Calculated properties

Formula  Space group  System  Method  Remark  Result  expt.
Zr4Ta4AgAu3  I4mm  -  DFT-PBEsol  without LO-TO splitting  ω_max(Γ) 201 cm⁻¹  -
Ag3Tl3Te5Se  Cm  -  DFT-HSE06  -  calculated Eg 0.0 eV  -
ordered ScSe0.5Te0.5  R-3m  -  DFT (LDA)  -  mean density of states in a window of roughly ±0.2 eV centred on EF 0.542 states/eV per atom; mean magnitude of the group velocity on the Fermi surface 3.410 10⁵ m/s; shear modulus (VRH average) 43.71 GPa; Young's modulus (Voigt–Reuss–Hill average) 112.1 GPa; elastic modulus C11 137.9 GPa; elastic modulus C12 51.25 GPa  -
Ga4In2As5Sb  P3m1  -  GFN1-xTB (tight binding)  -  atomic volume 26 Å^3/atom  -
BSi2P  I-42d  +2.4% uniaxial strain along [100]  DFT-PBEsol  doubtful: the gap is so narrow that the bands may be crossed or inverted  calculated Eg 0.1 eV  -
MgCrO4  Cmcm  -  optPBE-vdW  -  atomic volume 12 Å^3/atom  volume = 11.78 Å³/atom (diffraction)
Sr4AgAs  P2/m  -  r²SCAN+D3(BJ)  -  atomic volume 42 Å^3/atom  -
Ca8SeSTe6  Pmm2  -  PET-MAD-S 1.6 (machine-learned potential)  -  enthalpy of formation -1.9 eV atom⁻¹  -
NbV3Pd8  C2/m  on the lattice of Ta3NbPd8  DFT-PBEsol  doubtful  mean density of states in a window of roughly ±0.4 eV centred on EF 0.867 states/eV per atom; near-EF spin polarization 1.67 %; largest single-site spin moment (m_max) 0.565 μB  -
HfZrGe2O8  Cm  at 15 GPa  r²SCANh+SOC  -  calculated Eg 5.8 eV  -
Mg2Cd4S3Se3  P3m1  -  DFT-HSE06  -  calculated minimum vertical band gap 2.076 eV  -
wurtzite InP  P6_3mc  +0.75% uniaxial strain along [1-100]  DFT-PBEsol  without LO-TO splitting  ω_max(Γ) 325 cm⁻¹  unstrained InP (zinc blende, F-43m): highest zone-centre phonon = 302 cm⁻¹ (confocal micro-Raman)
Li2O  Pnma  -2.4% biaxial strain in the (001) plane  DFT-r2SCAN  -  total (electronic + ionic) dielectric constant 11  unstrained Li2O (Fm-3m): static permittivity = 6 (at 7-15 GHz, before irradiation, microwave cavity perturbation)
InSbSe3  Cmc2_1  -  r²SCAN+D4  -  calculated minimum vertical band gap 1.149 eV  InSbSe3 (Pnma): band gap = 0.92 eV (optical measurement)
Hf2ZrAg  P4/mmm  on the lattice of Hf2NbAg  DFT-r2SCAN  -  ab-plane ρ × λ 7.320 10⁻¹⁶ Ω m²; ρ × λ parallel to the c axis 14.43 10⁻¹⁶ Ω m²  -
MoAl3  P63/mmc  -  DFT-PBEsol  doubtful: the cell is unstable against strain in DFT  elastic modulus C11 42.79 GPa; elastic modulus C12 318.1 GPa; elastic modulus C13 78.52 GPa; elastic modulus C33 248.4 GPa; elastic modulus C44 54.88 GPa  -